Computed values

Rh2O3(II)-type Al2O3 by SevenNet-l3i5+D3(BJ) (machine-learned potential) → volume 8.4 Å³/atom [experiment: Al2O3 (R-3c): volume = 8.50 Å³/atom (diffraction)]
hexagonal MoWS4 (P-6m2, no. 187), point defect Re_{Mo}, biaxial ε∥ = -1% on (0001), doping level 1/4 by TASK (remark: doubtful) → net spin moment of the cell 0.292 μB, largest spin moment on one atom 0.138 μB
hexagonal Re2N (P63/mmc, no. 194), (10-10) surface, 7.4 Å thick layer by GGA-PBE → work function 5.24 eV
WMo (Cmmm), (010) surface, 4.4 Å film by PET-OMat-S (machine-learned potential) → surface energy 2.85 J/m2
Hf3Si2 (P4/mbm), (100) surface, 14.0 Å film by GGA-PBEsol → surface energy 2.59 J/m2
1T-HfSe2 (P-3m1, no. 164), 2D slab, 4-layer by CHGNet 0.3.0+D3(BJ) (machine-learned potential) → cleavage energy 0.46 J/m2
rutile HfO2 (P42/mnm), (001) surface, 6.4 Å film by GGA-PBEsol → electron affinity 2.27 eV [experiment: HfO2 (phase not stated): electron affinity = 2.7 eV]
trigonal In2AlP2As (P3m1, no. 156), (11-20) surface, 6.1 Å thick layer by DFT-LDA → ionization potential 5.48 eV
orthorhombic LiSbF2Br2 (Pmn21, no. 31), (100) surface, 7.8 Å thick layer by PBE0@PBE → electron affinity 2.87 eV
rhombohedral GaAlP2 (R3m, no. 160), (11-20) surface, 3.9 Å thick layer by HSE06@PBE → ionization potential 6.29 eV
trigonal BaCd2P2 (P-3m1, no. 164), (11-20) surface, 6.7 Å thick layer by GGA-PBE → surface energy 0.58 J/m2
hexagonal BN (P-6m2, no. 187), 2D slab, layer number N = 1 by HSE → computed smallest direct gap 6.099 eV [experiment: BN (hexagonal (layered), P63/mmc): smallest direct gap = 6.42 eV (film, 300 K, photocurrent excitation spectroscopy)]
tetragonal GdErV2O8 (I-4m2, no. 119) by r²SCAN (remark: doubtful: it includes the strain energy of another functional's geometry) → energy of mixing from ErVO4 and GdVO4 in the I41/amd structure 2.685 meV/atom
orthorhombic PtPdSi2 (Pmc21, no. 26) by GGA-PBEsol (remark: without LO-TO splitting) → highest zone-center phonon 392 cm-1
CdCl2-type CoCl2, 2D slab, layer number N = 1 by WC → ionization potential 6.19 eV
trigonal Sn3CSi20 (P3m1, no. 156) by MACE-MPA-0 (machine-learned potential) → shear modulus (Hill average) 36.71 GPa, Young's modulus (Hill average) 94.59 GPa, elastic constant C11 130.6 GPa, elastic constant C12 51.93 GPa, elastic constant C13 42.04 GPa, elastic constant C33 136.8 GPa
orthorhombic FeCoP (Pnma, no. 62), (001) surface, 12.9 Å thick layer by PET-OMat-S (machine-learned potential) → surface energy 1.97 J/m2
cubic ZnN2O6 (Pa-3, no. 205), point defect Al_{Zn}, 1/4 substitution by GGA-PBEsol → net spin moment of the cell 1 μB, largest spin moment on one atom 0.071 μB
tetragonal Ta2NbC2Si (I4mm, no. 107) by PET-OMat-S (machine-learned potential) (remark: without LO-TO splitting) → highest zone-center phonon 653 cm-1
PdAu, film, in (001) orientation,, approx. thickness: 12 Å, orientation: {111} (parent cubic basis), substitution: Ni for outermost Pd by GGA-PBEsol → work function 5.26 eV
tetragonal LaSbTe (P4/nmm, no. 129), (100) surface, 6.6 Å thick layer by PET-OMAD-S (machine-learned potential) → surface energy 0.76 J/m2
orthorhombic ZrRuSi2 (Pmc21, no. 26), (010) surface, 14.1 Å thick layer by GGA-PBEsol → density of states within about 0.2 eV of the Fermi level 0.653 states/eV per atom
TaWGe2Si2, film, in (100) orientation,, ≈8-Å-thick layer with the outermost Ge substituted by C, indices in the ordered crystal's lattice basis by RPBE → work function 4.42 eV
monoclinic Sn2GeZnO4 (Pm, no. 6) by rVV10 → mean distance from Sn to its 4 nearest neighbours 2.272 Å, mean distance from Ge to its 4 nearest neighbours 2.114 Å
rhombohedral Ga3PO7 (R3m, no. 160), neutral point defect V_{O} (1-fold site), supercell size: 33 atoms, reference: pure elements by SevenNet-l3i5 (machine-learned potential) → formation energy 4.79 eV
tetragonal AlGaAs2 (P4/mmm, no. 123) by GFN1-xTB (tight binding) → volume 17.9 Å³/atom
rhombohedral Zr4CN3 (R-3m, no. 166), (11-20) surface, 8.2 Å thick layer by PET-OMAD-S (machine-learned potential) → surface energy 2.99 J/m2
monoclinic Mg5ZnO6 (P2/m, no. 10), point defect Al_{Zn}, 1/4 substitution by revPBE+D3(BJ) (remark: doubtful: it includes the strain energy of another functional's geometry) → substitution energy -1.06 eV
orthorhombic Ga2AlNP2 (Imm2, no. 44) by PET-MAD-S 1.6 (machine-learned potential) → formation energy -0.54 eV/atom
rhombohedral GaAlO3 (R-3, no. 148), (0001) surface, 13.4 Å thick layer by HSE06@PBE → computed smallest direct gap 5.271 eV [experiment: GaAlO3 (alloy, R-3c): band gap = 6.45 eV (film, XPS energy-loss onset)]
ZrSiS (P4/nmm), neutral S vacancy, 24-atom cell, from the pure elements by r²SCAN → formation energy 3.79 eV
hexagonal InS (P63/mmc, no. 194), point defect Pb_{In}, 1/16 substitution by PBE+D3(BJ) → substitution energy 1.40 eV